In the lab, unstrained TiO2 (P42/mnm) shows a volume of 10.40 Å³/atom (diffraction). When TiO2 (space group P3121) (+1% uniaxial strain along [0001]) is calculated with PET-MAD-S 1.6+D3(BJ) (machine-learned potential), the volume is 20 Å³/atom. We ran PBE on TaMoB2 (space group R-3m, rhombohedral) and found that its volume is 12 Å³/atom. We ran SevenNet-l3i5 (machine-learned potential) on TaCo2Al (space group P4/mmm) (remark: doubtful: it relaxed to a cell whose proportions differ from the given one's by over 8%) and found that its volume is 13 Å³/atom. We ran MACE-MPA-0 (machine-learned potential) on B3Al3As3Bi2Sb (space group Cm, monoclinic) and found that its volume is 22 Å³/atom. We ran LDA on Li2Zn2AlSb (space group R3m, rhombohedral) and found that its volume is 17 Å³/atom. When TaNb3P4 (space group P1, triclinic) (P1 order with 50% unlike pairs) is calculated with PBE, the volume is 16 Å³/atom. When Li2PdCrO4 (space group C2/m) is calculated with PBE+U, the volume is 10 Å³/atom. We ran PBEsol on LiZnC12 (space group P6/mmm, hexagonal) and found that its volume is 12 Å³/atom. When Cu (Fm-3m) at ambient pressure is measured, the volume is 11.60 Å³/atom (diffraction). When copper (Cu) (space group Im-3m, cubic) (at 9 GPa) is calculated with LDA, the volume is 11 Å³/atom. When HfTi2Ta3N6 (space group Pmm2, orthorhombic) (-1.5% uniaxial strain along [001]) is calculated with PBE, the volume is 11 Å³/atom. When GaAl7N8 (space group Pm, monoclinic) is calculated with PET-OMAD-S+D3(BJ) (machine-learned potential), the volume is 10 Å³/atom. We ran PBEsol on TiCrN2 (space group P-6m2, hexagonal) (at 4 GPa) and found that its volume is 9 Å³/atom. When Au4Ag5Sn3 (space group P3m1, trigonal) is calculated with PBEsol, the volume is 19 Å³/atom. We ran MACE-MPA-0 (machine-learned potential) on Ge3HfO8 (space group Immm, orthorhombic) and found that its volume is 10 Å³/atom. We ran PBE+D3 on Sn3Ge3N8 (space group R3, rhombohedral) and found that its volume is 13 Å³/atom. We ran LDA on CdZnO2 (space group P3m1, trigonal) (-2.25% biaxial strain in the (0001) plane) and found that its volume is 13 Å³/atom. When NaLiNb2O6 (space group R3, rhombohedral) (at 4.5 GPa) is calculated with PBE, the volume is 11 Å³/atom. As measured, ZnSO4 (Pnma) has a volume of 11.55 Å³/atom (diffraction). We ran PET-OMAD-S+D3(BJ) (machine-learned potential) on zinkosite (zinc(II) sulfate) and found that its volume is 11 Å³/atom. When Ba2SrTi3O9 (space group P4mm, tetragonal) is calculated with PET-OMAD-S (machine-learned potential), the volume is 12 Å³/atom. We ran PBE on W2MoO9 (space group Cmmm, orthorhombic) (+0.8% biaxial strain in the (100) plane) and found that its volume is 16 Å³/atom. We ran rev-vdW-DF2 on ZnSnO2 (space group P21/m, monoclinic) and found that its volume is 15 Å³/atom. When YIn2N3 (space group Immm, orthorhombic) (-0.8% biaxial strain in the (001) plane) is calculated with PBE, the volume is 13 Å³/atom. We ran PBE on HfTiN2 (space group C2/m, monoclinic) (+2.4% biaxial strain in the (001) plane) and found that its volume is 11 Å³/atom. When Rb2Se (Fm-3m) is measured, the volume is 42.97 Å³/atom (diffraction). We ran PBE+D3(BJ) on antifluorite dirubidium selenide and found that its volume is 43 Å³/atom. When B3NP2 (space group Imm2, orthorhombic) is calculated with GFN1-xTB (tight binding), the volume is 10 Å³/atom. We ran PBE on Mg5Zn3S8 (space group R3m) and found that its volume is 18 Å³/atom. When AgCuIn2 (space group Pmm2, orthorhombic) (at 8 GPa) is calculated with r2SCAN, the volume is 18 Å³/atom. When MgZnO2 (space group Pm, monoclinic) (-0.75% biaxial strain in the (001) plane) is calculated with rigid-ion Morse (force field), the volume is 12 Å³/atom. We ran PBEsol on MgZnSSe (space group P3m1, trigonal) and found that its volume is 22 Å³/atom. When cubic perovskite CsCdF3 (space group Pm-3m) is calculated with PBE, the volume is 19 Å³/atom. When Mo4GaTe8 (space group F-43m) (+1% biaxial strain in the (001) plane) is calculated with PBE, the volume is 26 Å³/atom. We ran PBEsol on CoAl7 (space group Pmmm, orthorhombic) (+0.5% biaxial strain in the (001) plane) and found that its volume is 15 Å³/atom.